DFT results

potassium indium antimonide K3InSb2 [Ibam, No. 72] | r2SCAN+rVV10 | volume 39 Å³ per atom
lanthanum gallium bismuth antimonide LaGaBiSb [C2221, No. 20], (131) surface | r2SCAN | Ead (intact H2, r2SCAN) -0.16 eV
Hf3NbO [Pm-3m] | r2SCAN | magnetic moment 0.0 μ_B/atom
potassium sodium telluride KNaTe [Pnma, No. 62] | HSE06+D3 | computed Eg 3.1 eV
Ti15SiO32 [P1, No. 1] | r2SCAN | compression modulus 181 GPa
manganese niobium sulfide Mn2NbS6 [C2/m, No. 12] | r2SCAN+U+rVV10 (remark: the magnetic order is undecided) | maximum on-site magnetic moment 3.69 Bohr magnetons | magnetization 0.45 T | unsigned degree of spin polarisation at EF 69 % | energy gain of the FM state over the most stable alternative spin configuration 1 meV per magnetic atom
X2-Lu2SiO5 | r2SCAN+rVV10 | compression modulus 102 GPa; vs experimental value: bulk modulus = 113 GPa (polycrystal, 295 K, impulse excitation)
hafnium copper germanide HfCuGe [I4/mmm, No. 139] | r2SCAN | volume 16 Å³ per atom
manganese iron silicide Mn5Fe5Si6 [Amm2, No. 38], (001) surface | r2SCAN | specific surface energy 2.0 J m⁻²
zinc tantalum oxide ZnTaO4 [P-1, No. 2] | HSE06 | computed Eg 4.4 eV
praseodymium chromium germanide PrCrGe3 [P63/mmc, No. 194] | r2SCAN | G 53 GPa | Young's modulus E 130 GPa
lithium tin fluoride LiSnF5 [C2/c, No. 15] | HSE06 | computed minimum direct band gap 6.89 eV
Zn16AsSe15 [Cm, No. 8] | r2SCANh | E_form -0.8 eV per atom
Mg2RhCu3 [R-3m], (11-20) surface | r2SCAN | specific surface energy 1.6 J m⁻²
intermetallic TiPdCu2 [Pmmn, No. 59], (010) surface | r2SCAN | vacuum work function 4.5 eV
chromium nickel phosphide Cr3NiP4 [Pm, No. 6], (101) surface | RPBE (remark: on the second side of (101), next to Cr) | E_ads(dissociated N2, adjacent fragments, RPBE) -0.38 eV
Zn2AlO2N [Cmc21], (010) surface | r2SCAN | specific surface energy 1.4 J m⁻²
barium zinc oxide Ba3ZnO4 [I4/mcm, No. 140] | r2SCAN+rVV10 | magnetic moment 0.0 μ_B/atom
La4SiO2 [I4/mmm] | r2SCAN | volume 22 Å³ per atom
tau7-Fe2Al3Si3 | r2SCAN | γ (most stable face and termination) 1.45 J m⁻² | work function of the most stable termination of the lowest-energy surface 4.39 eV
Cs2LiSbCl6 [Fm-3m] | r2SCAN+rVV10 | ε_STH − ε_VBM 1.88 eV | hole self-trapping energy 0.80 eV
Nb2GaC MAX phase [P63/mmc], (10-10) surface | r2SCAN | E_ads(H) from r2SCAN -0.47 eV
Ti3TaN2 [P21/m], (101) surface | r2SCAN | specific surface energy 2.5 J m⁻²
zinc hafnium oxide ZnHfO3 [R-3c, No. 167] | r2SCAN | D_calc 8.22 g/cm³ | ΔE vs. competing phases 81 meV atom⁻¹ | E_coh per atom 6.14 eV per atom
intermetallic Ba3Zn2Ga [C2/c, No. 15] | r2SCAN | E_form -0.3 eV per atom
β-Si3N4, (12-30) surface | r2SCAN | specific surface energy 2.4 J m⁻²; vs experimental value: Si3N4 (phase not stated): mean surface energy = 1.8 J/m² (powder, clean, not oxidised)
Mn24SnSi7O32F16 [Cm] | r2SCAN+U | D_calc 4.16 g/cm³ | ΔE vs. competing phases 17 meV atom⁻¹
Sc3TeSe [P21/m, No. 11] | r2SCAN | compression modulus 71 GPa
intermetallic Cu7Ag [P4/mmm, No. 123] | r2SCAN | compression modulus 152 GPa
barium indium tantalum oxide Ba2InTaO6 [Fm-3m, No. 225], start: r²SCAN | GW (G0W0@r2SCAN) | computed Eg 6.4 eV
potassium zinc selenide K2ZnSe2 [Ibam, No. 72], (130) surface | r2SCAN+rVV10 | specific surface energy 0.3 J m⁻²
CaMgFe2Ti2(PO4)6 [R3, No. 146] | r2SCAN+U | maximum on-site magnetic moment 4.03 Bohr magnetons | magnetization 0.00 T | energy gain of the FM state over the most stable alternative spin configuration -17 meV per magnetic atom